Calculated properties

mBJ predicts that a neutral native cadmium interstitial in ordered Zn0.25Cd0.75S (space group #215) (32-atom host supercell) (remark: doubtful) has a calculated maximum bandgap in the neighbourhood of the Fermi energy of 1.701 eV.

HSE06@PBE gives the ordered Cd0.5Zn0.5Se (11-20) surface (space group #160) (film 8.3 angstroms in thickness) a calculated band-gap energy of 2.42 eV. Experiment gives bulk Cd0.5Zn0.5Se (alloy, F-43m) a band gap of 2.1 eV (experimental value quoted from Adachi's 2009 compilation).

GGA-PBEsol predicts that ScAl2P3 (space group #187) (remark: doubtful: the average over energy may be far from the value at the Fermi level itself, and can even change the other way) has an average DOS within approximately ±0.4 eV of the Fermi level of 0.246 states/eV per atom.

GGA-PBE predicts that the MnAu2Al (1 1 0) surface (space group #225) (film 8.9 angstroms in thickness) (remark: doubtful: it includes the strain energy of another functional's geometry) has a surface energy γ of 1.12 J/m2.

SCAN predicts that the ordered Ga0.5Al0.5N (11-20) surface (space group #156) (film 9.4 angstroms in thickness) (remark: doubtful: it includes the strain energy of another functional's geometry) has a surface energy γ of 2.29 J/m2.

HSE predicts that a 2D sheet of Hf3SeS5 (remark: doubtful: it includes the strain energy of another functional's geometry) has an E_mix (reference: HfSe2 and HfS2 sheets of the same type) of -0.298 meV/atom.

GGA-PBEsol gives Hf6Co3NiSi6 (space group #8) an average DOS within approximately ±0.4 eV of the Fermi level of 0.674 states/eV per atom and an energy of mixing ΔE_mix (reference states: Hf3Co2Si3 and Hf3Ni2Si3, both in space group Cmcm) of 1.434 meV/atom.

vdW-DF2 gives ordered Sn0.5Ge0.5O2 (space group #113) a calculated maximum bandgap in the neighbourhood of the Fermi energy of 0.768 eV and a calculated HOMO-LUMO gap of 0.768 eV.

PBEsol+D3 gives Mg2SnBr6 (space group #12) (remark: doubtful: it includes the strain energy of another functional's geometry) a ΔEf of -1.49 eV atom⁻¹.

GGA-PBE predicts that neutral tellurium on the tin site (3-fold site) in Sn2GeSTe2 (space group #156) (24-atom host supercell) has an average displacement of first-nearest-neighbor atoms away from the defect site of 0.437 Å and a largest host-atom relaxation distance of 0.529 Å.

rev-vdW-DF2 gives a 2D sheet of CdPSe3 (space group #148) (1 ML) an ionization potential of 5.79 eV.

HSE gives 2H-moly disulfide (space group #194) a calculated maximum bandgap in the neighbourhood of the Fermi energy of 1.454 eV and a calculated HOMO-LUMO gap of 1.454 eV.

GGA-PBE gives a neutral Ti-on-Ge antisite in Ti2SiGe (space group C2/m) (under +2.4% of biaxial strain in the (001) plane (on the ordered crystal's own axes), 36-atom cell, from the pure elements) an E_form of -0.24 eV.

GGA-PBEsol gives the 2H-gallium monophosphide (10-10) surface (film 10.0 angstroms in thickness) an ionization potential of 5.23 eV. Measurements on GaP (F-43m) find an ionisation energy of 5.83 eV (photothreshold).

r²SCAN predicts that Cr3CuN (space group #221) (remark: doubtful: the average over energy may be far from the value at the Fermi level itself, and can even change the other way) has an average DOS within approximately ±0.4 eV of the Fermi level of 1.116 states/eV per atom.

PET-OMAD-S (machine-learned potential) predicts that Cd substituting for Mg (site 1 of 2) in Mg3Zn2O5 (space group I4/mmm) (1 in 15) has a substitutional energy of 4.06 eV.